[MACE-MPA-0+D3(BJ) (machine-learned potential)] ScBiSe₂Te in R3m, No. 160: energy of formation = -0.90 eV per atom
[GGA-PBE] TiZrHfGeO₈ in I4̄, No. 82: density = 6.633 g/cm³, mean distance to the nearest neighbour = 1.881 Å, lattice constant a = 4.948 Å, lattice constant c = 10.60 Å, mean distance from Ge to its 4 nearest neighbours = 1.791 Å, mean distance from Ti to its 4 nearest neighbours = 1.863 Å
[PBE+D3] AlN in F-43m, (110) surface, 12.4 Å film: electron affinity = 2.85 eV [experiment: AlN (P63mc): electron affinity 1.9 eV]
[GGA-PBEsol] Y2CoAgSb2 in R3m: lattice constant a = 4.551 Å, lattice constant c = 22.31 Å
[WC] LiPd₂Mn in Fm3̄m, No. 225: density of states within about 0.4 eV of the Fermi level = 0.331 states/eV per atom, spin polarisation near the Fermi level = -8.62 %, largest spin moment on one atom = 3.816 μB
[GGA-PBEsol] ordered W₀.₂₅Mo₀.₇₅N in P6̄m2, No. 187, O-for-N substitution (O_{N}) (next to 3 Mo and 3 W), 1 of 16 replaced: density of states within about 0.4 eV of the Fermi level = 0.423 states/eV per atom
[GGA-PBE] CoNiGeSi, (001) film, about 9 Å thick (on the ordered crystal's own axes), with Pt for the outermost Co: density of states within about 0.2 eV of the Fermi level = 0.466 states/eV per atom
[LDA] SnZrS₄ in P2/m, No. 10, nanosheet, number of layers: 1 (remark: doubtful: the gap is so narrow that the bands may be crossed or inverted): computed smallest direct gap = 0.722 eV
[GGA-PBE] SnSi₅Ge₆ in Pmm2, No. 25, P-for-Ge substitution (P_{Ge}) (site 4 of 4), 1 of 12 replaced (remark: doubtful): substitution energy = 0.10 eV
[GGA-PBE] ordered Al₀.₅In₁.₅O₃ in R3, No. 146 (remark: doubtful): hole mass (harmonic mean over directions) = 2.916 m_e
[PBEsol+SOC] fcc Ir (110) surface in Fm3̄m, No. 225, 16.3 Å slab: work function = 5.04 eV [experiment: work function 5.42 eV (single crystal, (110) face, recommended value from a review of measurements)]
[WC] ZB InP, Sn-for-In substitution (Sn_{In}), 1 of 16 replaced: computed widest gap near the Fermi level = 0.353 eV, computed gap between filled and empty levels = 0.000 eV [experiment: undoped InP (zincblende, F-43m): band gap 1.34 eV (300 K, direct)]
[vdW-DF-cx] romarchite (SnO), nanosheet, N = 3 layers: electron affinity = 3.66 eV [experiment: SnO (P4/nmm): electron affinity 3.8 eV (printed film about 4 nm thick, UPS)]
[vdW-DF-cx] Li2AuGa in F-43m, Al substituting for Ga, 1 in 8: density of states within about 0.4 eV of the Fermi level = 0.305 states/eV per atom
[rev-vdW-DF2] Cr2SiTe6 in P-3m1, Al substituting for Cr, 12.5% Al: lattice constant a = 3.841 Å, lattice constant c = 18.32 Å, mean distance from the doped site to its 6 nearest neighbours = 2.764 Å, change in volume per atom = 0.329 %
[GGA-PBE] NiAs-type CrTe in P63/mmc, (11-20) surface, 4.0 Å film: work function = 4.18 eV
[PET-OMat-S (machine-learned potential)] L12 PrPt3 in Pm-3m: volume = 18.7 Å³ per atom
[GGA-PBE] AgCuNiSn in F-43m: density of states within about 0.2 eV of the Fermi level = 0.416 states/eV per atom, mean Fermi velocity = 8.016 10⁵ m/s
[PET-MAD-S 1.6 (machine-learned potential)] ordered Cs₀.₅Rb₀.₅AgF₃ in I422, No. 97 (remark: doubtful): energy of formation = -2.10 eV per atom
[GGA-PBE] Ag₃IBr₂ in P3̄m1, No. 164, neutral Ag self-interstitial (Agᵢ), relative to the pure elements, supercell of 24 atoms: defect formation energy = 1.48 eV
[PBE+D4] ordered Cd₀.₅Zn₀.₅Se₀.₅Te₀.₅ (112̄0) surface in R3m, No. 160, 12.7 Å slab: ionization potential = 5.13 eV
[GGA-PBEsol] TaHfCo3Ga in P-6m2: density of states within about 0.4 eV of the Fermi level = 1.197 states/eV per atom
[GGA-PBE] chalcopyrite GaCuSe₂ in I4̄2d, No. 122: computed widest gap near the Fermi level = 0.485 eV, computed gap between filled and empty levels = 0.485 eV [experiment: band gap 1.65 eV (chalcopyrite)]
[HSE06@PBE] Au2O3 in Fdd2: computed smallest direct gap = 2.637 eV